| crystal | symmetry | system | measured | theory | remark | result |
|---|---|---|---|---|---|---|
| SrCaH4 | - | (010) film, about 14 Å thick (on the ordered crystal's own axes), with Cl for the outermost H | - | PBEsol | - | computed minimum direct energy gap 3.288 eV |
| sulvanite-type Cu$_{3}$TaS$_{4}$ | - | - | a = 5.519 Å (powder, X-ray diffraction) | r2SCAN | - | lattice parameter a 5.495 Å |
| tetragonal ordered PdGe$_{0.5}$Si$_{0.5}$ | P4/mmm, tetragonal | (110) surface, d$_{slab}$ = 6.5 Å | - | PBE | doubtful | electronic DOS in a window of about ±0.2 eV centered on the Fermi energy 0.431 states/eV per atom |
| Ti4Pt4Sn3Pb | P-43m | - | - | PBEsol | - | V/N 19.7 Å^3/atom |
| HfZrTiSe6 | Cm | sheet, 1 layer | - | LDA | doubtful | electronic DOS in a window of about ±0.2 eV centered on the Fermi energy 0.143 states/eV per atom |
| rhombohedral LiYNCl | R3m, rhombohedral | (11$\bar{2}$0) surface, d$_{slab}$ = 3.5 Å | - | PBEsol | - | electron affinity 1.63 eV |
| trigonal intermetallic WMo$_{2}$ | P$\bar{3}$m1, trigonal | (10$\bar{1}$0) surface, d$_{slab}$ = 7.6 Å | - | r2SCAN | doubtful: it includes the strain energy of another functional's geometry | surface energy per unit area 3.35 J m⁻² |
| orthorhombic PbSi$_{2}$Ge$_{3}$ | Imm2, orthorhombic | (010) surface, d$_{slab}$ = 18.3 Å | - | PBE | - | work function 4.41 eV |
| SiGe5N8 | R-3m | - | - | PBE+D3(BJ) | - | computed band gap 2.10 eV |
| monoclinic WReS$_{2}$Te$_{2}$ | Pm, monoclinic | ultrathin sheet, 1-layer | - | PBE+D3(BJ) | - | enthalpy of formation -0.19 eV atom⁻¹ |
| hexagonal WO$_{3}$ | P6/mmm, hexagonal | (11$\bar{2}$0) surface, d$_{slab}$ = 8.7 Å | WO3 (P21/c): electron affinity 6.4 eV | AM05 | - | electron affinity 6.15 eV |
| NbS2 | P42/mnm | (100) surface, 9.0 Å film | - | SevenNet-0 (machine-learned potential) | - | surface energy per unit area 0.07 J m⁻² |
| trigonal Sn$_{3}$S$_{2}$Se$_{4}$ | P3m1, trigonal | $\mathrm{Bi_{Sn}}$ (site 2 of 3), substituted fraction x = 1/12 | - | PBE+D3(BJ) | - | computed max. energy gap near E$_{F}$ 0.316 eV; computed energy separation between the highest filled and lowest empty states 0.000 eV |
| hexagonal lead bromide (PbBr$_{2}$) | P6$_{3}$mc, hexagonal | ultrathin sheet, 3 monolayers | - | LDA | doubtful | ionization energy 6.82 eV |
| orthorhombic platinum nickel silicide (PtNi$_{3}$Si$_{4}$) | Pmc2$_{1}$, orthorhombic | neutral $\mathrm{Ni_{Si}}$ (site 3 of 4), periodic cell with 32 atoms | - | PBE | - | mean radial shift ⟨Δr⟩ of the defect's first neighbours (negative if inward) 0.035 Å; maximum change in position of a host atom 0.209 Å |
| tetragonal barium lead tin oxide (BaPbSn$_{2}$O$_{6}$) | I$\bar{4}$2m, tetragonal | (100) surface, d$_{slab}$ = 5.8 Å | - | PBE | - | electron affinity 2.93 eV |
| rhombohedral ordered Hg$_{0.5}$Zn$_{0.5}$Se | R3m, rhombohedral | - | - | MACE-MPA-0 (machine-learned potential) | - | V/N 27.2 Å^3/atom |
| cubic rubidium titanium selenide (Rb$_{4}$TiSe$_{4}$) | P$\bar{4}$3m, cubic | neutral $\mathrm{Vac_{Ti}}$, relative to the pure elements, supercell of 36 atoms | - | SevenNet-0+D3(BJ) (machine-learned potential) | - | formation enthalpy 5.58 eV |
| trigonal TiSnS$_{2}$Se$_{2}$ | P3m1, trigonal | - | - | r2SCAN+D3(BJ) | - | lattice parameter a 3.622 Å; cell length c 12.05 Å |
| cubic lead germanide (PbGe) | F$\bar{4}$3m, cubic | (110) surface, d$_{slab}$ = 9.1 Å | - | PET-OMat-S (machine-learned potential) | - | surface energy per unit area 0.47 J m⁻² |
| tetragonal ordered In$_{0.5}$Ga$_{0.25}$Al$_{0.25}$Sb | I$\bar{4}$2m, tetragonal | - | - | PBEsol | - | enthalpy of formation -0.09 eV atom⁻¹ |
| monoclinic nickel tin antimonide (Ni$_{3}$Sn$_{2}$Sb$_{2}$) | C2/m, monoclinic | (001) surface, d$_{slab}$ = 15.4 Å | - | PBEsol | - | work function 4.47 eV |
| VCrH | Cm | (010) surface, 7.2 Å film | - | PBE | doubtful | surface energy per unit area 2.66 J m⁻² |
| monoclinic BiSb$_{3}$Te$_{6}$ | Pm, monoclinic | - | BiSb3Te6 (alloy, R-3m): band gap 0.17 eV (FTIR absorption edge) | HSEsol | - | computed minimum direct energy gap 0.195 eV |